compound, symmetry, system, theory, remark, result, observed
VN, "F-43m, cubic", -, GGA-PBEsol, -, calculated E_gap 0.0 eV, "VN (NaCl type, Fm-3m): band gap 0 eV (a metal, no gap)"
Na2MgZnAs2, P-4m2, +1% biaxial strain in the (001) plane, GGA-PBEsol, -, lattice parameter a 4.264 Å; c 7.068 Å; D_calc 3.688 g/cc; mean NN distance 2.753 Å; shortest bond length from Zn to its first coordination sphere 2.632 Å; maximum first-shell Zn–neighbour separation r_max 2.632 Å, -
wurtzite InBi, -, -, r2SCAN meta-GGA, doubtful, density of states within about 0.2 eV of the Fermi energy 0.042 states/eV per atom, -
ReMn2Si, Fm-3m, -, PET-OMat-S (machine-learned potential), -, K0 272 GPa, -
Pb4CrV3O13, "R3m, rhombohedral", -, r2SCAN meta-GGA, -, highest spin magnetic moment among all atomic sites 2.760 μ_B, -
In4NPAs2, "Pm, monoclinic", -, PBEsol+D3, -, calculated E_gap 0.0 eV, -
Fe6Co2PtNi3, Pm, -1.2% biaxial strain in the (001) plane, GGA-PBE, -, lattice parameter a 5.695 Å; lattice parameter b 3.530 Å; c 7.355 Å; D_calc 9.746 g/cc; mean NN distance 2.486 Å; shortest bond length from Fe to its first coordination sphere 2.460 Å, -
HfZrO4, Pmmn, +0.8% uniaxial strain along [100], SevenNet-l3i5 (machine-learned potential), -, E(ε) − E(0) 0.439 meV/atom; uniaxial stress (tension positive) 1.523 GPa, -
SnMgO2, P4mm, -, GGA-PBEsol, -, conduction-band effective mass 0.49 m0, -
graphite (C), P63/mmc, +1% biaxial strain in the (0001) plane, DFT-LDA, -, average volume per atom 9 Å^3/atom, unstrained C (P63/mmc): volume 8.82 Å³/atom (diffraction)
ordered Sn0.5Ge0.25Si0.25, "P-4m2, tetragonal", external pressure of 1.5 GPa, GGA-PBEsol, -, relative change in volume ΔV/V0 -2.519 %, -
PbCd2Te3, "P3m1, trigonal", -, GGA-PBEsol, -, conduction-band effective mass 0.18 m0, -